Computed values

According to revPBE, monoclinic TiPdSi2 in P2_1/m, #11 (+1.6% biaxial strain in the (100) plane, other dimensions held) has a density of electronic states g(E) within roughly 0.2 eV on either side of the Fermi level of 0.354 states/eV per atom.
According to DFT (LDA), hexagonal Fe2SbTe in P-6m2, #187 (remark: doubtful: it includes the strain energy of another functional's geometry) has a formation energy per atom of -0.02 eV per atom.
At the DFT (LDA) level, rhombohedral GeScSbS4 in R3m, #160 shows a volume per atom of 20.5 A^3/atom.
According to DFT-PBE, orthorhombic Ta3Al5 in Pmmm, #47 has a volume per atom of 16.4 A^3/atom.
According to DFT-PBEsol, monoclinic HfSi5Ge6 in C2, #5 has an average of the 4 shortest interatomic distances from the Hf site of 2.609 Å.
At the DFT-PBE level, LuTiSeO6 in P312 shows a calculated density of 6.174 g/cm3, an average nearest-neighbor distance ⟨dNN⟩ of 1.973 Å, a unit-cell edge length a of 5.095 Å, a lattice constant c of 4.759 Å and an average of the 6 shortest interatomic distances from the Se site of 1.933 Å.
At the revPBE+D3(BJ) level, orthorhombic Si2GeO6 in C222, #21 shows a computed energy band gap of 4.70 eV.
At the DFT-PBE level, cubic Sc6Fe16Ge7 in Fm-3m, #225 shows a formation energy per atom of -0.31 eV per atom.
At the DFT-PBEsol level, alpha-titanium shows a calculated density of 4.764 g/cm3, an average nearest-neighbor distance ⟨dNN⟩ of 2.839 Å, a unit-cell edge length a of 2.898 Å, a lattice constant c of 4.588 Å and an average of the 12 shortest interatomic distances from the Ti site of 2.869 Å. Experimentally, it has a density of 4.5 g/cm³ (α, hexagonal) and a = 2.951, c = 4.679 Å.
According to DFT-PBEsol, SnSiO4 in P63mc (on the lattice of SiGeO4) has a me* of 0.58 m₀.
According to DFT (LDA), orthorhombic SnSi3C2Ge2 in Pmm2, #25 (remark: doubtful: it includes the strain energy of another functional's geometry) has a formation energy per atom of 0.40 eV per atom.
According to MACE-MPA-0 (machine-learned potential), Nb2C in P-3m1 has a lowest Γ-point phonon frequency excluding acoustic modes (imaginary reported as negative) of 153.0 cm^-1.
At the rVV10 level, trigonal Hf2ZrVSe8 in P-3m1, #164 shows a magnetization M of 0.09 μB per atom.
At the PET-MAD-S 1.6 (machine-learned potential) level, orthorhombic cadmium antimonide in Pbca, #61 shows a volume per atom of 29.3 A^3/atom. In experiments on it, the volume is 28.46 Å³/atom (diffraction).
According to PBE0, trigonal Cd2SeTe in P3m1, #156 has a computed min. direct gap of 1.780 eV.
At the revPBE+D3(BJ) level, trigonal Sn3C2Ge in P3m1, #156 (-3.6% biaxial strain in the (0001) plane, other dimensions held) shows a density of electronic states g(E) within roughly 0.4 eV on either side of the Fermi level of 0.203 states/eV per atom and an average in-plane stress (σxx + σyy)/2 (tensile > 0) of -7.762 GPa.